Computed values

compound	symmetry	case	theory	remark	computed bandgap [eV]	experiment
Al2 La1 Lu1 O6	I-42m	-	DFT-LDA	-	3.78	-
Ge2 Te5 Y2	P3m1	P3m1 ordering, 43% unlike pairs	rVV10	doubtful: the gap is so narrow that the bands may be crossed or inverted	0.09	-
HfZrO4	P-4m2	+3.38% shear strain between [110] and [001]	HSE06@PBE	-	6.30	-
Ag1 Cl6 Cs2 Ga1	P-3m1	ε_[0001] = +1.6%, uniaxial	PW91	-	2.43	-
O3 Pb1 Zr1	Amm2	ε_[100] = -0.8%, uniaxial	GGA-PBEsol	-	2.60	-
rutile VO2	P42/mnm	+2% uniaxial strain along [001]	GGA-PBEsol	-	0.00	unstrained VO2 (P21/c): band gap = 0.7 eV (300 K)
Al1 Sb1	-	(001) biaxial strain, ε∥ = +3%, ε⊥ = 0	PBE+D3	-	0.90	unstrained Al1 Sb1 (F-43m): band gap = 1.68 eV (27 K)
ZnTe	P6422	+0.75% biaxial strain in the (0001) plane	GGA-PBEsol	-	0.31	unstrained ZnTe (F-43m): band gap = 2.26 eV (298 K)
S2 Te2 Ti1 W1	P-6m2	-	rVV10	-	0.00	-
Al1 B3 N4	Pmm2	-	r2SCAN+D4	-	3.05	-
S1 Se5 Ti3	-	2D slab, +1.5% in-plane biaxial strain	r²SCAN	-	0.00	-
Bi1 Te2 Tl1	R-3m	-	PBE0@PBE	-	1.20	-